Computed values

1. K2Ag8Te3Se3 (Pmm2): MACE-MPA-0 (machine-learned potential) formation energy per atom -0.33 eV atom⁻¹
2. NiFe (Pm3̄m): LDA (remark: doubtful: it includes the strain energy of another functional's geometry) formation energy per atom 0.19 eV atom⁻¹
3. TaSi4C5 (P3m1): PBE formation energy per atom -0.11 eV atom⁻¹
4. V₃Al₂B (P4₁32): PBE formation energy per atom -0.32 eV atom⁻¹
5. BaPbRu₂O₆ (Imm2): WC (remark: doubtful: it includes the strain energy of another functional's geometry) formation energy per atom -1.40 eV atom⁻¹
6. NiIBr (R3m): rev-vdW-DF2 formation energy per atom -0.49 eV atom⁻¹
7. Ga5AlP4As2 (P3m1): WC (remark: doubtful: it includes the strain energy of another functional's geometry) formation energy per atom -0.23 eV atom⁻¹
8. strontium stannate (SrSnO₃) (P4/mbm): SCAN (remark: doubtful: it includes the strain energy of another functional's geometry) formation energy per atom -2.49 eV atom⁻¹
9. GeSiN₂O (P1), P1 order with 64% unlike pairs: PBE (remark: doubtful: it includes the strain energy of another functional's geometry) formation energy per atom -1.00 eV atom⁻¹
10. Hf₄S₅Te₃ (Cm): r²SCAN (remark: doubtful: it includes the strain energy of another functional's geometry) formation energy per atom -1.47 eV atom⁻¹
11. PtPdNi2Si4 (Pm): r2SCAN+rVV10 (remark: doubtful: it includes the strain energy of another functional's geometry) formation energy per atom -0.51 eV atom⁻¹
12. MnP-type PtGe (Pnma): r²SCAN (remark: doubtful: it includes the strain energy of another functional's geometry) formation energy per atom -0.48 eV atom⁻¹; vs lab value: formation enthalpy -90.79 kJ/mol (direct synthesis calorimetry)
13. Mo₄SeS₇ (Cm): vdW-DF-cx (remark: doubtful: it includes the strain energy of another functional's geometry) formation energy per atom -1.01 eV atom⁻¹
14. Zn₂Ta₂O₇ (Fd3̄m): r²SCAN (remark: doubtful: it includes the strain energy of another functional's geometry) formation energy per atom -2.41 eV atom⁻¹
15. Hf3TiO8 (Pm-3m): PBEsol formation energy per atom -3.38 eV atom⁻¹
16. Pb₂BiNbO₆ (Amm2): r²SCAN formation energy per atom -1.78 eV atom⁻¹
17. Cd₂In₂O₅ (P6₃/mmc): PBE formation energy per atom -1.27 eV atom⁻¹
18. Ba2TiTaO6 (P4/mmm): MS2 (remark: doubtful: it includes the strain energy of another functional's geometry) formation energy per atom -3.22 eV atom⁻¹
19. Mg6BSi2 (P-62m): r²SCAN formation energy per atom 0.03 eV atom⁻¹
20. ScB₂N₃ (C2/m): LDA+SOC (remark: doubtful: it includes the strain energy of another functional's geometry) formation energy per atom -1.23 eV atom⁻¹
21. CoCd₂ (Fddd): PBEsol formation energy per atom 0.18 eV atom⁻¹
22. Nb₂WCN₂ (P3m1): SevenNet-0 (machine-learned potential) formation energy per atom -0.45 eV atom⁻¹
23. Rb2TaNbO6 (Pmm2): SevenNet-l3i5 (machine-learned potential) formation energy per atom -2.47 eV atom⁻¹
24. ZrHf₃O₈ (P2/m): r²SCAN (remark: doubtful: it includes the strain energy of another functional's geometry) formation energy per atom -3.85 eV atom⁻¹